{"formula": "tetragonal ordered Ba0.5Sr0.5TiO3", "sg": "P4/mmm, #123", "case": "-0.5% [001] uniaxial strain", "xc": "PBE0", "calculated E_g [eV]": 4.02, "experiment": "Ba0.5Sr0.5TiO3 (alloy, Pm-3m): optical gap = 3.96 eV (film)"}
{"formula": "ordered Hf0.5Ti0.5S2", "case": "freestanding sheet, lattice fixed to that of HfTiSe4", "xc": "optB88-vdW", "CBM depth below vacuum [eV]": 5.99}
{"formula": "cubic V6AlAs", "sg": "Pm-3, #200", "xc": "DFT-PBE", "average volume per atom [Å^3/atom]": 13.7}
{"formula": "orthorhombic TiNbSi4", "sg": "Pmma, #51", "case": "-4.5% biaxial strain parallel to (001)", "xc": "LAK", "density of electronic states g(E) within roughly 0.4 eV on either side of the Fermi level [states/eV per atom]": 0.324}
{"formula": "rutile VO2", "xc": "MACE-MPA-0 (machine-learned potential)", "average volume per atom [Å^3/atom]": 10.3, "experiment": "volume = 9.77 Å³/atom (diffraction)"}
{"formula": "monoclinic ordered Sn0.125Si0.875", "sg": "Cm, #8", "xc": "DFT-PBEsol", "calculated E_g [eV]": 0.18}
{"formula": "orthorhombic Ge2CO6", "sg": "C222, #21", "xc": "DFT-PBE", "conduction-band effective mass [m_e]": 0.48}
{"formula": "trigonal In2SSe2", "sg": "P-3m1, #164", "case": "-1% biaxial strain parallel to (0001)", "xc": "DFT-HSE06", "calculated E_g (direct) [eV]": 1.269}